Calculated properties

Compound, Symmetry, Case, Theory, Computed electronic band gap [eV], measured
PbGeO₂, "Cm, monoclinic", pressure: 4 GPa, PBE0@PBE, 2.62, -
2H-WSSe, -, sheared by +3% between the [1-100] and [11-20] axes, GW (G0W0@PBE), 1.19, "WSSe (P3m1): optical gap 1.9 eV (film, 1 layer, 0 K, photoluminescence)"